| Crystal | Space group | System | Theory | Result | observed |
|---|---|---|---|---|---|
| AlPO4 | P-3 | - | DFT-r2SCAN | formation energy per atom -2.82 eV per atom | AlPO4 (P3221): formation enthalpy -1734 kJ/mol (298.15 K, HF solution calorimetry of Juza et al.) |
| Ag1 P1 Sr1 | No. 194 | - | HSEsol | calculated band-gap energy 0.89 eV | - |
| Au1 Na1 Se2 | No. 14 | - | DD-r2SCANH with spin-orbit coupling | calculated band-gap energy 1.66 eV | - |
| Be3 Mo1 N3 | No. 194 | - | DFT-r2SCAN | G-modulus 192 GPa; elastic modulus 464 GPa | - |
| CoCl (cobalt monochloride) | No. 194 | u: 4.5, double counting: following, kelvin: 600 | PBEsol+DMFT at 600 K with U = 4.5 eV | magnetic-ion share of the DMFT DOS at the gap edge where that share is smaller (0 if gapless or if a wide band sets the gap) 0.0 % | - |
| BaFeH8 | P-4 | - | DFT-r2SCAN | formation energy per atom -0.13 eV per atom | - |
| Ca1 Lu2 O4 | No. 227 | - | G0W0 from r2SCAN | calculated direct–fundamental quasiparticle gap difference (G₀W₀, electron–hole interaction neglected) 0.14 eV | - |
| Br2 Nb1 S2 | No. 12 | - | r2SCAN+rVV10 | calculated band-gap energy 1.61 eV | - |
| Co1 F6 Sr1 | No. 148 | - | DFT-r2SCAN | calculated band-gap energy 0.91 eV | - |
| PtBr$_{4}$ (platinum tetrabromide) | No. 88 | gap: HSE06, wavelength: 589, thickness: 500 | r2SCAN+rVV10 with independent particles and HSE06's gap, at long wavelengths | index of refraction n(λ → ∞) at the independent-particle level 2.71; Δn(ω→0) in the IPA 0.127 | - |
| Ba2 Co1 O6 W1 | No. 225 | - | DFT-r2SCAN | volumetric mass density 7.66 g/cc | - |
| ZrRhAs | F-43m | - | DFT-r2SCAN | formation energy per atom -1.16 eV per atom | - |
| KCoO2 | P41212 | - | r2SCANh | electronic band gap (r2SCANh hybrid meta-GGA) 2.21 eV | - |
| Li3Sc3Te2O12 | R3 | - | DFT-HSE06 | calculated band-gap energy 4.99 eV | - |
| O3 Ti1 Tl2 | No. 11 | - | DFT-PBE | average volume per atom 20.9 Å³ per atom | - |
| Mn2WO6 | P6322 | - | r2SCAN+rVV10 | maximum local magnetic moment 4.19 μ_B; spontaneous magnetization 0.24 T; FM stabilisation energy against the most favourable competing order -40 meV per magnetic atom | - |